Calculated properties

compound & space group & case & functional & remark & result & measured \\
\hline
Ir & - & - & GGA-PBEsol & - & volume 14 Å³ per atom & volume 14.15 Å³/atom (diffraction) \\
Sr2ZnMoO6 & Fm-3m & -2% biaxial strain in the (110) plane & HSE06@PBE & - & calculated lowest direct band-gap energy E_dir 4.119 eV & - \\
TaHfCSi & R3m, #160 & - & MACE-MPA-0 (machine-learned potential) & without LO-TO splitting & top zone-centre optical mode 459 cm⁻¹ & - \\
Pb2ZrHfO6 & Fm-3m & - & RPBE & doubtful: it includes the strain energy of another functional's geometry & formation energy per atom -2.3 eV/atom & - \\
C15 Al2Sc & - & - & r²SCAN & - & DOS near EF (about ±0.2 eV) 0.561 states/eV per atom & - \\
Ni4Fe3YO12 & Im-3, #204 & - & PBE+U & - & a-axis length 7.403 angstrom & - \\
GeBiSbTe4 & - & isolated sheet, uniaxial strain εyy = +1%, y in-plane and ⊥ shortest lattice vector & HSE06 & doubtful & ionisation energy 5.5 eV & - \\
AlCuNiW & P4mm, #99 & - & EAM (force field) & doubtful: it relaxed to a cell whose proportions differ from the given one's by over 8% & volume 14 Å³ per atom & - \\
TiHfO4 & P21212, #18 & sheared by +3% between the [100] and [010] axes & GGA-PBEsol & - & strain energy Es 3.573 meV/atom; σ_shear 3.431 GPa & - \\
RbF & F-43m, #216 & - & LDA & doubtful: it includes the strain energy of another functional's geometry & energy relative to the Pm-3m phase 66.67 meV/atom & - \\
ScLiSTe & Pmm2, #25 & - & PET-OMat-S (machine-learned potential) & - & formation energy per atom -1.3 eV/atom & - \\
chalcopyrite-type SnZnP2 & - & uniaxial strain ∥ [001]: +3% & SevenNet-0 (machine-learned potential) & - & strain energy Es 3.541 meV/atom; tension-positive uniaxial stress 1.650 GPa & - \\